Computed values

r2SCAN gives orthorhombic Zr2SiAsSe2 (space group Pmmm) a density of 5.99 g/cm³, an energy above competing phases of 182 meV/atom, a cohesive energy of 5.05 eV/atom and a states at Fermi level of 0.34 per eV per atom.
r2SCAN predicts that a (010) slab of orthorhombic Ru3TiO8 (space group Immm) has an adsorption energy of F by r2SCAN of -0.28 eV.
r2SCAN predicts that orthorhombic Sn11RhGe4O31F (space group Fmm2) has a magnetic moment of 0.0 μB/atom.
r2SCAN predicts that GeSi7 (space group R3m) has a volume of 20 Å³/atom.
r2SCAN gives tetragonal Al3BaSi (space group P4/nmm) a bulk modulus of 58 GPa.
r2SCAN+rVV10 predicts that orthorhombic Mg6AsPN2 (space group Imm2) has a magnetic moment of 0.0 μB/atom.
a learned potential, on slabs that it relaxed and DFT didn't predicts that LaMn3Fe4O12 (space group Im-3) has a mean surface energy of the equilibrium shape, from slabs that a learned potential relaxed and DFT didn't of 1.60 J/m², a share of the equilibrium shape on its main form of face, from slabs that a learned potential relaxed and DFT didn't of 49 %, a flatness of the equilibrium shape, from slabs that a learned potential relaxed and DFT didn't of 1, an elongation of the equilibrium shape, from slabs that a learned potential relaxed and DFT didn't of 1 and a sphericity of the equilibrium shape, from slabs that a learned potential relaxed and DFT didn't of 0.97.
DD-RSH-CAM with spin-orbit coupling predicts that monoclinic Ga2Cu2Li4Cs4Se5S3 (space group C2) has a calculated band gap of 3.8 eV.
r2SCAN+rVV10 gives Sr2Ag2SeSF2 (space group P4/nmm) a bulk modulus of 65 GPa.
r2SCAN predicts that a (103) slab of monoclinic AuPd2Ti3BN2 (space group P2/m) has a surface energy of 1.5 J/m2.
revTPSS predicts that tetragonal PtW2Ta (space group P4/nmm) has a formation energy of -0.1 eV/atom.
HSE06 gives orthorhombic Mo3Ga2O12 (space group Pbcn) a calculated least direct gap of 5.35 eV and a calculated band gap with spin-orbit coupling of 5.28 eV.
r2SCAN gives X2-Lu2SiO5 (space group C2/c) a formation energy of -3.6 eV/atom.
r2SCAN gives orthorhombic Sb2O5 (space group Pnma) a volume of 12 Å³/atom. When Sb2O5 (C2/c) is measured, the volume is 11.37 Å³/atom (diffraction).
HSEsol predicts that cubic Sn16OTe15 (space group Im-3m) has a volume of 30 Å³/atom.
r2SCAN gives tetragonal Ru2FrP2 (space group P4/nmm) a magnetic moment of 0.0 μB/atom.